First-principles data

With HISS, we obtain for Rh5Ge3 (Cmmm) an atomic volume of 14 A^3/atom.
Calculations on BaSr2Zn3O6 (C2) with AM05 yield an atomic volume of 16 A^3/atom.
Experimentally, In0.4Ga0.6N (alloy, P63mc) has a band gap of 2.05 eV (film, optical transmission). With OFR2, we obtain for ordered In0.4Ga0.6N (Imm2) a computed energy band gap of 0.4 eV.
Calculations on MgGdPtGe2 (I-4m2) with r2SCAN meta-GGA yield an atomic volume of 19 A^3/atom.
Calculations on Cs2LiTlCl6 (Fm-3m) ((001) plane strained biaxially by +1.5%) with r2SCAN meta-GGA (remark: without LO-TO splitting) yield a highest optical phonon frequency at Γ of 260 cm^-1.
With GGA-PBEsol, we obtain for NbZn (P4/mmm) an atomic volume of 16 A^3/atom.
With r2SCAN+D3(BJ), we obtain for AuCuAl2Se4 (I-4) an enthalpy of formation of -0.6 eV per atom.
Calculations on Ba3CaTa2O9 (P-3m1) with r2SCAN meta-GGA yield a lowest optical-branch frequency at the BZ center (negative for an imaginary mode) of 70.87 cm^-1, a one-third of the trace of the high-frequency dielectric tensor of 4.209, a n∞ (orientational average) of 2.052 and a ne − no of -0.032.
Experimentally, ZnSiAs2 (I-42d) has a thermal conductivity of 0.14 W/(cm K) (300 K) and a thermal conductivity of 14 W/(m K) (300 K). Calculations on chalcopyrite ZnSiAs2 (I-42d) with GGA-PBEsol yield a lowest optical-branch frequency at the BZ center (negative for an imaginary mode) of 72.22 cm^-1, a direction-averaged lattice contribution to the thermal conductivity at 300 K of 19.48 W/(m·K), a lattice thermal conductivity κ⊥ (normal to c) at 300 K of 19.66 W/(m·K), a lattice thermal conductivity in the c direction at 300 K of 19.12 W/(m·K) and a mean phonon thermal conductivity κph at 300 K, excluding phonon-isotope scattering of 20.14 W/(m·K).
With AM05, we obtain for Rb3NaCuI5 (Imm2) an electron effective mass m* of 0.29 m_0.
Calculations on AlRh (Cmmm) with GGA-PBEsol yield a λep of 0.116 and an electron MFP at 300 K of 55.73 nm.
Calculations on Ti3HfC2N2 (Cmmm) with HSE06 hybrid DFT (remark: doubtful: it includes the strain energy of another functional's geometry) yield an enthalpy of formation of -1.4 eV per atom.
With r2SCAN+SOC, we obtain for ordered Cs3TeSe0.5S0.5 (P3) (remark: doubtful) an electron effective mass m* of 0.61 m_0.
With GGA-PBEsol, we obtain for AgBC4N4 (P-43m) an enthalpy of formation of 0.4 eV per atom.
Calculations on AlBP2 (P-4m2) (at 12 GPa) with DFT-LDA yield an atomic volume of 14 A^3/atom.
Experiment gives unstrained ZnTe (F-43m) a band gap of 2.29 eV (298 K). Calculations on ZnTe (F-43m) (+1.5% shear strain between [110] and [001]) with HSE06 hybrid DFT yield a computed min. direct gap of 2.183 eV.
Measurements on RbAu (Pm-3m) find a volume of 34.64 Å³/atom (diffraction). Calculations on RbAu (Fm-3m) with r2SCAN meta-GGA yield an atomic volume of 42 A^3/atom.
Calculations on SrIn2S4 (I422) with GGA-PBEsol yield an elastic Debye temperature θD of 243.2 K.
With GGA-PBEsol, we obtain for ordered In0.5Al0.25Ga0.25Se (I-42m) (remark: without LO-TO splitting) a highest optical phonon frequency at Γ of 363 cm^-1.
With OFR2, we obtain for Li2CdSiSe4 (I-4) an atomic volume of 24 A^3/atom.
Calculations on BaTiPb2O6 (P4mm) with BLYP (remark: without LO-TO splitting) yield a highest optical phonon frequency at Γ of 800 cm^-1.
With TPSS, we obtain for GeSb4Se7 (P-3m1) (shear strain of +4.5% between the [1-100] and [0001] directions) (remark: doubtful: the gap is so narrow that the bands may be crossed or inverted) a computed energy band gap of 0.1 eV.
Calculations on Au3CuCl4 (I-42m) with PET-OMat-S (machine-learned potential) (remark: without LO-TO splitting) yield a highest optical phonon frequency at Γ of 218 cm^-1.
With r2SCAN meta-GGA, we obtain for Y3Co2Ga (P4/mmm) ((001) plane strained biaxially by -2.25%) a net spin moment of 0.2 μB per atom.